According to PBE+D3(BJ), ordered Sb2S1.5Te1.5 (space group C2/m) has a cell length a of 19.29 Å, a length of lattice vector b of 4.081 Å, a lattice constant c of 7.055 Å, a ρ of 5.811 g/cm³, a mean nearest-neighbor separation of 2.797 Å and an interaxial angle β in the conventional cell of 96.18 °.
According to r2SCAN+D3(BJ), GaAlAs2 (space group P-4m2) (-3% biaxial strain in the (001) plane) has a cell volume per atom of 21.9 Å3/atom.
At the DFT (PBEsol) level, FeB (space group Pnma) (-0.5% biaxial strain in the (001) plane) shows a density of states within about 0.2 eV of the Fermi energy of 0.792 states/eV per atom, a spin polarisation in the vicinity of the Fermi level of -77.70 %, a largest single-site spin moment (m_max) of 1.155 μB, an energy relative to the unstrained structure of 0.685 meV/atom and a mean biaxial stress (tension positive) of -2.715 GPa. When unstrained FeB (Pnma) is measured, the ordered moment is 1.1 μB (for Fe, 4 K, magnetisation).
At the DFT-LDA level, CeCo2Ga2 (space group I4/mmm) shows a density of states within about 0.2 eV of the Fermi energy of 1.200 states/eV per atom.
According to DFT (PBE), PdNi3Ge2Si2 (space group Pm) (at 3 GPa) has a density of states within about 0.2 eV of the Fermi energy of 0.319 states/eV per atom.
At the RPBE level, thenardite (Na2SO4) (space group Fddd) (+4.5% biaxial strain in the (001) plane) shows a calculated energy gap of 5.10 eV.
At the DFT (PBE) level, a 2D sheet of indium monoselenide (+3% biaxial strain in its plane) (remark: without LO-TO splitting) shows a highest-frequency Γ mode without LO–TO splitting of 204 cm^-1.
According to DFT (PBE), CHfNZr (space group R3m) (-2% biaxial strain in the (0001) plane) has a cell length a of 3.204 Å, a lattice constant c of 16.24 Å, a ρ of 10.21 g/cm³, a mean nearest-neighbor separation of 2.278 Å, a minimum first-shell distance around Hf of 2.266 Å and a maximum first-shell Hf–neighbour separation r_max of 2.285 Å.
According to r2SCAN meta-GGA, L10 iron platinum (space group P4/mmm) has a magnetization M of 1.76 Bohr magnetons per atom. In experiments on FePt (P4/mmm), the net moment is 1.7 μB/atom.
At the DFT (PBEsol) level, PbPtSeTe (space group P4/mmm) shows a density of states within about 0.2 eV of the Fermi energy of 0.417 states/eV per atom, a Voigt–Reuss–Hill shear modulus of 31.57 GPa, a modulus of elasticity (Hill average) of 83.84 GPa, a stiffness matrix element C11 of 139.8 GPa, a stiffness matrix element C12 of 99.48 GPa and a stiffness matrix element C13 of 19.94 GPa.
According to SevenNet-0 (machine-learned potential), In2PSb (space group P3m1) (-1.2% biaxial strain in the (10-10) plane) has a cell volume per atom of 31.1 Å3/atom.
At the DFT (PBEsol) level, CdGa2O6Si (space group P-6m2) shows a heat of formation of -1.57 eV per atom.
According to DFT (PBEsol), ordered Mg0.25Zn0.75O (space group P3m1) (at 12 GPa) has a ΔV/V0 of -7.103 %.
According to optB86b-vdW, rhombohedral nickel selenide has a cell volume per atom of 15.8 Å3/atom. As measured, NiSe (P63/mmc) has a volume of 15.51 Å³/atom (diffraction).
At the DFT-LDA level, BIn2Sb3 (space group I-4m2) shows a cell volume per atom of 27.3 Å3/atom.
According to DFT (PBEsol), Mo2Ti (space group Fmmm) (+2% uniaxial strain along [010]) has a density of states within about 0.2 eV of the Fermi energy of 1.051 states/eV per atom and an average Fermi velocity of 4.553 10⁵ m/s.